With evGW0@PBEsol, we obtain for copper(I) tetracyanoborate (CuBC₄N₄) [P4̄3m] a median ħω of optical transitions of 10.25 eV.
With HSEsol, we obtain for O₃₂PdSi₁₅ [P1] a calculated widest gap in the density of states around EF of 2.450 eV, a calculated energy separation between the highest filled and lowest empty states of 1.922 eV and a maximum local spin moment of 0.766 μB.
With r²SCAN, we obtain for V2IrTe6 [C2/m] a minimum distance between any two atoms of 2.661 Å.
With r2SCAN+rVV10, we obtain for a sheet of rhombohedral chromium trichloride [R3̄] (2 layers) a calculated energy band gap of 2.44 eV. Experimentally, CrCl3 (2D monolayer of edge-sharing CrCl6 octahedra, R-3) has a band gap of 2.68 eV (monolayer, film, 4.3 K, scanning tunnelling spectroscopy).
Calculations on the (311) surface of L12 TiCo3 [Pm-3m] (4.3 Å film) with PBEsol+DMFT yield a max. long-lived d moment (PM state) of 0.947 μB, a maximum equal-time d-shell moment of 1.643 μB and a quasiparticle mass enhancement of 2.096.
Calculations on the CaHPZn (112̄0) surface [P6₃mc] (7.9 Å film) with HISS yield a calculated direct band gap of 2.666 eV.
Calculations on a sheet of 2H-niobium(IV) telluride (2 layers) with rev-vdW-DF2 yield a work function Φ of 5.25 eV.
With HSE06, we obtain for a (100) film of CaRuSn (about 9 Å thick (on the ordered crystal's own axes)) a density of states within about 0.2 eV of the Fermi energy of 0.299 states/eV per atom.
With v2-sregTM, we obtain for the Ca₂Ir₂Ni (100) surface [Immm] (10.8 Å film) a work function Φ of 3.43 eV.
With r²SCAN, we obtain for the point defect Al_As⁰ (next to 1 Al, 1 As and 2 In) in AlAs₂In [Amm2] (48-atom cell) an avg. 1NN radial relaxation around the defect (+ outward, − inward) of -0.011 Å and a max. displacement of host atoms of 0.539 Å.
Calculations on the point defect Li_Au (site 1 of 3) in Au₄Ba₂SbSn₃ [C222] (1 in 12) with PET-OMat-S (machine-learned potential) yield a ΔE_sub of 0.03 eV.
Calculations on AlGa₅P₅Sb [Pmm2] with LDA yield a B0 of 82 GPa.
With HSEsol, we obtain for Ti8SiC3 [R-3m] a density of states within about 0.4 eV of the Fermi energy of 0.421 states/eV per atom.
Calculations on a neutral Hf vacancy (site 2 of 2) in Hf3ZrNb2N6 [P-6m2] (48-atom cell) with r2SCAN+SOC yield a density of states within about 0.4 eV of the Fermi energy of 0.331 states/eV per atom.
With r²SCAN, we obtain for the Rh₃V₂ (010) surface [Immm] (5.4 Å film) (remark: doubtful: the cells may differ in a second way, such as a distortion that only some of them made, so their differences needn't come from the stated change) a maximum local spin moment of 1.981 μB.
With HSE12s, we obtain for the Ag₂S₃Si (100) surface [Cmc2₁] (5.7 Å film) a calculated direct band gap of 3.416 eV.
Calculations on the As₃GaIn₄Sb₂ (010) surface [Cm] (6.6 Å film) with PBEsol yield an electron affinity χ of 4.57 eV.
Calculations on the point defect Ag_Zn (next to 3 In and 6 Sc) in InScZn [P31m] (1 in 9) with HSE12 yield a density of states within about 0.4 eV of the Fermi energy of 0.457 states/eV per atom.
Calculations on As₄LaPd₄Sr₃ [C2/m] with PBEsol yield a cell volume per atom of 22.7 Å^3/atom.
Calculations on the point defect Pb_In in BiGe₂InTe₅ [P3m1] (1 in 4) with LDA (remark: doubtful: it includes the strain energy of another functional's geometry) yield a ΔE_sub of 0.11 eV.
Calculations on the Cd₄S₄TeZn (010) surface [Imm2] (8.3 Å film) with LDA yield an ionization potential (IP) of 5.31 eV.
Calculations on the Cd₃HgS₃Se (010) surface [Cm] (10.4 Å film) with LDA yield an ionization potential (IP) of 5.87 eV.
Calculations on a neutral Si vacancy (site 2 of 8) in TiPt4Pd3Si8 [Pm] (32-atom cell) with PBEsol yield a density of states within about 0.4 eV of the Fermi energy of 0.388 states/eV per atom.
Calculations on AuNiPt₄ [P4/mmm] with PBEsol yield a density of states within about 0.2 eV of the Fermi energy of 1.267 states/eV per atom, a shear modulus (VRH average) of 67.77 GPa, an isotropic Young's modulus in the Voigt–Reuss–Hill (VRH) scheme of 186.6 GPa, an elastic stiffness coefficient c11 of 384.3 GPa, an elastic stiffness coefficient c12 of 174.6 GPa and an elastic stiffness coefficient c13 of 216.8 GPa.
With MACE-MPA-0 (machine-learned potential), we obtain for the point defect In_Zn in CCo₃Zn [R3̄m] (1 in 7) a ΔE_sub of 0.23 eV.
Calculations on the La₄O₂Sn₃Sr₂ (101) surface [I4/mmm] (4.8 Å film) with HISS+SOC (remark: doubtful: the gap is so narrow that the bands may be crossed or inverted) yield a calculated energy band gap of 0.13 eV.
With N12, we obtain for the (100) surface of ScZrTi2P2 [I4mm] (5.5 Å film) a work function Φ of 3.26 eV.
With r2SCAN+rVV10, we obtain for the NiP₂Si (112̄0) surface [P3m1] (8.6 Å film) a work function Φ of 5.16 eV.
Calculations on the BiSe₄Tl₅ (010) surface [C2/m] (8.6 Å film) with optB88-vdW yield an ionization potential (IP) of 4.65 eV.
Calculations on the point defect P_Al⁰ in AlBGa₂P₄ [P3m1] (32-atom cell) with r²SCAN (remark: doubtful) yield a net spin magnetization integrated over the cell of 0.222 μB and a maximum local spin moment of 0.049 μB.
Calculations on MoPd7Rh [Fmm2] with PBEsol yield a cell volume per atom of 14.4 Å^3/atom.
Calculations on a (111) film of potassium hexachlorotechnetate(IV) (K₂TcCl₆) (about 11 Å thick, with Rb for the outermost K) with PBEsol yield a work function Φ of 5.04 eV.